DFT results

At the PBEsol level, BiIn4P3 (No. 215) shows an energy of formation of -0.07 eV per atom.

According to WC, V3HfP2 (No. 107) (biaxially strained by +1.5% in the (110) plane) has a volume of 14.1 Å³ per atom.

According to HSE06, ordered Zr0.25Ti0.75 (No. 63) has a density of states within about 0.2 eV of the Fermi level of 0.620 states/eV per atom.

According to PBEsol on HSE06 bands + SOC, AlSiP (No. 160) has a hole mobility at 300 K (along c) of 78.34 cm²/(V s), a hole mobility at 300 K (in the strained plane, on average) of 165.8 cm²/(V s) and a hole mobility at 300 K (normal to the strained plane) of 253.3 cm²/(V s).

At the LDA+U level, TiMg6O8 (No. 225) shows a volume of 9.7 Å³ per atom.

At the rigid-ion Morse (force field) level, MgNi2O3 (C2/m) shows a volume of 9.3 Å³ per atom.

At the r2SCAN level, ordered PtGeTe0.5S0.5 (No. 4) (external pressure of 5 GPa) (remark: without LO-TO splitting) shows a top optical phonon of 317 cm⁻¹.

At the MACE-MPA-0 (machine-learned potential) level, AgTi3 (No. 123) shows a volume of 17.3 Å³ per atom. Experiment gives AgTi3 (P4/mmm) a volume of 17.31 Å³/atom (diffraction).

At the HSE06 level, AuNi (No. 129) (external pressure of 8 GPa) (remark: doubtful: the cell isn't fully relaxed) shows a net moment of 0.46 μB per atom.

At the rVV10 level, Cu3PO4 (No. 164) (remark: doubtful) shows a hole mass (harmonic mean over directions) of 2.621 m_e.

At the PBEsol level, WGeO4 (No. 109) shows an energy of formation of -1.77 eV per atom.

According to HSE06, Al3Ga2InP6 (No. 156) has an elastic constant C13 of 40.97 GPa, an elastic constant C33 of 181.8 GPa, an elastic constant C44 of 39.54 GPa, a Poisson's ratio (Hill average) of 0.262, a Vickers hardness (empirical estimate) of 7.286 GPa and a longitudinal speed of sound in a polycrystal of 6.644 km/s.

At the r2SCAN level, Pd3Zr (No. 139) (using the TaPd3 cell parameters) shows a mean distance to the nearest neighbour of 2.754 Å and a mean distance from the Zr site to its 12 nearest neighbours of 2.780 Å.

At the PBEsol level, ZrSrAsPO8 (No. 8) shows a highest zone-centre vibration of the computed cell of 1138 cm⁻¹.

At the rSCAN level, InTa3 (No. 194) shows a density of states within about 0.2 eV of the Fermi level of 1.197 states/eV per atom.

According to HSE06, CoTa5 (No. 65) has a net moment of 0.12 μB per atom.